Calculated properties

GGA-PBEsol run on thallium indium phosphide TlIn2P3 (space group P3m1) finished: mean atomic volume = 26.0 Å³ per atom
GGA-PBEsol run on Sr2CaMoO6 (space group Fm-3m) finished: mean atomic volume = 13.9 Å³ per atom [experiment: Sr2CaMoO6 (P21/c): volume = 13.79 Å³/atom (diffraction)]
GGA-PBE run on iron nickel tin germanide Fe5NiSnGe (space group Amm2) finished: mean atomic volume = 12.9 Å³ per atom
SevenNet-0 (machine-learned potential) run on strontium ruthenium tin oxide Sr2RuSnO6 (space group P4/mbm) finished: mean atomic volume = 13.2 Å³ per atom
SevenNet-l3i5 (machine-learned potential) run on Bi2MnFeO6 (space group R3) finished: mean atomic volume = 13.0 Å³ per atom
CHGNet 0.3.0 (machine-learned potential) run on platinum vanadium silicide PtVSi (space group P63/mmc) finished: mean atomic volume = 14.0 Å³ per atom
GGA-PBE run on Cd2SnMgO4 (space group P4mm), at 5 GPa finished: mean atomic volume = 13.8 Å³ per atom
PBE+D3(BJ) run on ordered Ga0.5Al0.5As0.5Sb0.5 (space group R3m), +2% biaxial strain in the (0001) plane finished: mean atomic volume = 27.0 Å³ per atom
GGA-PBE run on lithium copper fluoride Li2Cu3F6 (space group C2/m) finished: mean atomic volume = 12.6 Å³ per atom
LAK run on ordered Si0.5Ge0.4Sn0.1 (space group R3m), at 1 GPa finished: mean atomic volume = 23.0 Å³ per atom
GGA-PBE run on HfSiO4 (space group F-43m) finished: mean atomic volume = 23.5 Å³ per atom [experiment: HfSiO4 (I41/amd): volume = 10.73 Å³/atom (diffraction)]
LDA run on TiNiGe2Si2 (space group C2), at 10 GPa finished: mean atomic volume = 12.8 Å³ per atom